DFT results

rhombohedral VTi3Mg4N8 [No. 166] (double counting: fixed, bands: pbesol, kelvin: 600) was studied in PBEsol+DMFT at 600 K with a fixed double counting, paramagnetic, where its DMFT spectral gap in the paramagnetic state equals 0.0 eV, its DFT+DMFT mass enhancement factor equals 1.47, its Sommerfeld constant per formula unit calculated within DMFT equals 16.4 mJ/(mol K²), its maximum single-axis long-lived local moment of the paramagnetic phase from DMFT equals 0.55 μ_B and its largest unscreened (instantaneous) local moment along one axis within DMFT equals 1.68 μ_B.
Within r2SCAN+DMFT at 600 K with U = 5.7 eV, J = 0.67 eV and a fixed double counting, paramagnetic, orthorhombic Mn3Th2LaC6 [No. 38] (u: 5.7, j: 0.67, double counting: fixed, bands: r2scan, kelvin: 600) is found to have a DMFT spectral gap in the paramagnetic state of 0.0 eV, a maximum single-axis long-lived local moment of the paramagnetic phase from DMFT of 0.92 μ_B and a largest unscreened (instantaneous) local moment along one axis within DMFT of 2.09 μ_B.
Within r2SCAN+DMFT at 600 K with a fixed double counting, paramagnetic, hexagonal WNbS4 [No. 187] (double counting: fixed, bands: r2scan, kelvin: 600) is found to have a DMFT spectral gap in the paramagnetic state of 0.0 eV, a DFT+DMFT mass enhancement factor of 1.13, a Sommerfeld constant per formula unit calculated within DMFT of 6.7 mJ/(mol K²), a maximum single-axis long-lived local moment of the paramagnetic phase from DMFT of 0.21 μ_B and a largest unscreened (instantaneous) local moment along one axis within DMFT of 1.68 μ_B.
cubic Co3MnTi4 [No. 229] (double counting: fixed, bands: r2scan, kelvin: 600) was studied in r2SCAN+DMFT at 600 K with a fixed double counting, paramagnetic, where its DMFT spectral gap in the paramagnetic state equals 0.0 eV, its DFT+DMFT mass enhancement factor equals 1.41, its Sommerfeld constant per formula unit calculated within DMFT equals 18.8 mJ/(mol K²), its maximum single-axis long-lived local moment of the paramagnetic phase from DMFT equals 0.29 μ_B and its largest unscreened (instantaneous) local moment along one axis within DMFT equals 1.69 μ_B.
Ag4Cu5O10 [P-1] (double counting: fixed, bands: r2scan, kelvin: 600) was studied in r2SCAN+DMFT at 600 K with a fixed double counting, paramagnetic, where its DMFT spectral gap in the paramagnetic state equals 0.0 eV, its DFT+DMFT mass enhancement factor equals 1.18, its Sommerfeld constant per formula unit calculated within DMFT equals 16.4 mJ/(mol K²), its maximum single-axis long-lived local moment of the paramagnetic phase from DMFT equals 0.12 μ_B and its largest unscreened (instantaneous) local moment along one axis within DMFT equals 0.84 μ_B.
tetragonal V2CsCTe2 [No. 123] (double counting: fixed, bands: pbesol, kelvin: 600) was studied in PBEsol+DMFT at 600 K with a fixed double counting, paramagnetic, where its DMFT spectral gap in the paramagnetic state equals 0.0 eV, its DFT+DMFT mass enhancement factor equals 2.92, its Sommerfeld constant per formula unit calculated within DMFT equals 31.2 mJ/(mol K²), its maximum single-axis long-lived local moment of the paramagnetic phase from DMFT equals 1.22 μ_B and its largest unscreened (instantaneous) local moment along one axis within DMFT equals 2.10 μ_B.
rhombohedral Mn7W3Nb3 [No. 160] (double counting: fixed, bands: r2scan, kelvin: 600) was studied in r2SCAN+DMFT at 600 K with a fixed double counting, paramagnetic, where its DMFT spectral gap in the paramagnetic state equals 0.0 eV, its maximum single-axis long-lived local moment of the paramagnetic phase from DMFT equals 0.68 μ_B and its largest unscreened (instantaneous) local moment along one axis within DMFT equals 2.20 μ_B.
tetragonal Ga6CoLa [No. 123] (double counting: fixed, bands: r2scan, kelvin: 600) was studied in r2SCAN+DMFT at 600 K with a fixed double counting, paramagnetic, where its DMFT spectral gap in the paramagnetic state equals 0.0 eV, its DFT+DMFT mass enhancement factor equals 1.13, its Sommerfeld constant per formula unit calculated within DMFT equals 6.8 mJ/(mol K²), its maximum single-axis long-lived local moment of the paramagnetic phase from DMFT equals 0.11 μ_B and its largest unscreened (instantaneous) local moment along one axis within DMFT equals 1.34 μ_B.
monoclinic Mn8Ti3Sc [No. 8] was studied in r2SCAN+DMFT at 600 K with a fixed double counting, paramagnetic, where its DMFT spectral gap in the paramagnetic state equals 0.0 eV, its largest unscreened (instantaneous) local moment along one axis within DMFT equals 2.29 μ_B and its maximum single-axis long-lived local moment of the paramagnetic phase from DMFT equals 0.90 μ_B.
V2Pd2Pt [Immm] was studied in PBEsol+DMFT at 600 K with a fixed double counting, paramagnetic, where its DMFT spectral gap in the paramagnetic state equals 0.0 eV, its DFT+DMFT mass enhancement factor equals 1.54, its Sommerfeld constant per formula unit calculated within DMFT equals 20.3 mJ/(mol K²), its largest unscreened (instantaneous) local moment along one axis within DMFT equals 2.07 μ_B and its maximum single-axis long-lived local moment of the paramagnetic phase from DMFT equals 0.68 μ_B.
orthorhombic Co2Ni2LaCa3N4 [No. 35] (double counting: fixed, bands: r2scan, kelvin: 600) was studied in r2SCAN+DMFT at 600 K with a fixed double counting, paramagnetic, where its DMFT spectral gap in the paramagnetic state equals 0.0 eV and its maximum single-axis long-lived local moment of the paramagnetic phase from DMFT equals 0.58 μ_B.
Within PBEsol+DMFT at 600 K with a fixed double counting, paramagnetic, orthorhombic AlCo2Pr2 [No. 71] (remark: 4f levels left out; 4f moments left out) is found to have a DMFT spectral gap in the paramagnetic state of 0.0 eV, a DFT+DMFT mass enhancement factor of 1.50, a Sommerfeld constant per formula unit calculated within DMFT of 25.8 mJ/(mol K²), a largest unscreened (instantaneous) local moment along one axis within DMFT of 1.50 μ_B and a maximum single-axis long-lived local moment of the paramagnetic phase from DMFT of 0.40 μ_B.
Within PBEsol+DMFT at 600 K with a fixed double counting, paramagnetic, FeCoSi [C2/m] (double counting: fixed, bands: pbesol, kelvin: 600) is found to have a DMFT spectral gap in the paramagnetic state of 0.0 eV, a maximum single-axis long-lived local moment of the paramagnetic phase from DMFT of 2.37 μ_B and a largest unscreened (instantaneous) local moment along one axis within DMFT of 2.61 μ_B.
V2Mn2C [P4/nmm] (double counting: fixed, bands: pbesol, kelvin: 600) was studied in PBEsol+DMFT at 600 K with a fixed double counting, paramagnetic, where its DMFT spectral gap in the paramagnetic state equals 0.0 eV, its DFT+DMFT mass enhancement factor equals 1.93, its Sommerfeld constant per formula unit calculated within DMFT equals 18.7 mJ/(mol K²), its maximum single-axis long-lived local moment of the paramagnetic phase from DMFT equals 1.28 μ_B and its largest unscreened (instantaneous) local moment along one axis within DMFT equals 2.44 μ_B.
Within r2SCAN+DMFT at 600 K, paramagnetic, trigonal MoN4 [No. 149] (double counting: following, bands: r2scan, kelvin: 600) is found to have a DMFT spectral gap in the paramagnetic state of 0.0 eV, a DFT+DMFT mass enhancement factor of 1.00, a Sommerfeld constant per formula unit calculated within DMFT of 7.0 mJ/(mol K²), a maximum single-axis long-lived local moment of the paramagnetic phase from DMFT of 0.11 μ_B and a largest unscreened (instantaneous) local moment along one axis within DMFT of 1.67 μ_B.
cubic MnTa18Ti8 [No. 229] (double counting: fixed, bands: r2scan, kelvin: 600) was studied in r2SCAN+DMFT at 600 K with a fixed double counting, paramagnetic, where its DMFT spectral gap in the paramagnetic state equals 0.0 eV, its DFT+DMFT mass enhancement factor equals 1.21, its Sommerfeld constant per formula unit calculated within DMFT equals 150.9 mJ/(mol K²), its long-time μ_loc (DMFT) equals 1.64 μ_B and its DMFT local moment μ_loc (instantaneous) equals 2.53 μ_B.
LiMn2N3 [R-3m] (double counting: following, bands: pbesol, kelvin: 600) was studied in PBEsol+DMFT at 600 K, paramagnetic, where its DMFT spectral gap in the paramagnetic state equals 0.0 eV, its DFT+DMFT mass enhancement factor equals 2.80, its Sommerfeld constant per formula unit calculated within DMFT equals 49.1 mJ/(mol K²), its maximum single-axis long-lived local moment of the paramagnetic phase from DMFT equals 1.30 μ_B and its largest unscreened (instantaneous) local moment along one axis within DMFT equals 2.33 μ_B.
Within PBEsol+DMFT at 600 K with a fixed double counting, paramagnetic, monoclinic InPd6NiTe [No. 12] (double counting: fixed, bands: pbesol, kelvin: 600) is found to have a DMFT spectral gap in the paramagnetic state of 0.0 eV, a maximum single-axis long-lived local moment of the paramagnetic phase from DMFT of 0.88 μ_B and a largest unscreened (instantaneous) local moment along one axis within DMFT of 1.06 μ_B.
Within PBEsol+DMFT at 600 K with a fixed double counting, paramagnetic, Tm2FeC4 [Ibam] (remark: 4f levels left out; 4f moments left out) is found to have a DMFT spectral gap in the paramagnetic state of 0.0 eV, a DFT+DMFT mass enhancement factor of 1.20, a Sommerfeld constant per formula unit calculated within DMFT of 2.5 mJ/(mol K²), a largest unscreened (instantaneous) local moment along one axis within DMFT of 1.73 μ_B and a maximum single-axis long-lived local moment of the paramagnetic phase from DMFT of 0.10 μ_B.
Within PBEsol+DMFT at 600 K with a fixed double counting, paramagnetic, tetragonal CoFe4Li4As5 [No. 85] (double counting: fixed, kelvin: 600) is found to have a DMFT spectral gap in the paramagnetic state of 0.0 eV, a DFT+DMFT mass enhancement factor of 2.70, a Sommerfeld constant per formula unit calculated within DMFT of 64.2 mJ/(mol K²), a maximum single-axis long-lived local moment of the paramagnetic phase from DMFT of 1.10 μ_B and a largest unscreened (instantaneous) local moment along one axis within DMFT of 2.11 μ_B.
Within r2SCAN+DMFT at 600 K with a fixed double counting, paramagnetic, tetragonal Bi9Co2La9 [No. 139] (double counting: fixed, bands: r2scan, kelvin: 600) is found to have a DMFT spectral gap in the paramagnetic state of 0.0 eV, a maximum single-axis long-lived local moment of the paramagnetic phase from DMFT of 1.14 μ_B and a largest unscreened (instantaneous) local moment along one axis within DMFT of 1.62 μ_B.
Within PBEsol+DMFT at 600 K with J = 1 eV and a fixed double counting, paramagnetic, MAB phase Mn2AlB2 [Cmmm] (j: 1.0, double counting: fixed, kelvin: 600) is found to have a DMFT spectral gap in the paramagnetic state of 0.0 eV, a DFT+DMFT mass enhancement factor of 4.50, a Sommerfeld constant per formula unit calculated within DMFT of 90.3 mJ/(mol K²), a maximum single-axis long-lived local moment of the paramagnetic phase from DMFT of 1.60 μ_B and a largest unscreened (instantaneous) local moment along one axis within DMFT of 2.50 μ_B. Measurements on Mn2AlB2 (Cmmm) find a band gap of 0 eV (metallic, no gap).
Within r2SCAN+DMFT at 600 K with J = 0.1 eV and a fixed double counting, paramagnetic, monoclinic CoNiS4 [No. 14] (j: 0.1, double counting: fixed, bands: r2scan, kelvin: 600) is found to have a DMFT spectral gap in the paramagnetic state of 0.0 eV and a maximum single-axis long-lived local moment of the paramagnetic phase from DMFT of 0.50 μ_B.
rhombohedral Ti5Sc3Mg4S16 [No. 166] (double counting: fixed, bands: r2scan, kelvin: 600) was studied in r2SCAN+DMFT at 600 K with a fixed double counting, paramagnetic, where its DMFT spectral gap in the paramagnetic state equals 0.0 eV, its maximum single-axis long-lived local moment of the paramagnetic phase from DMFT equals 0.66 μ_B and its largest unscreened (instantaneous) local moment along one axis within DMFT equals 1.53 μ_B.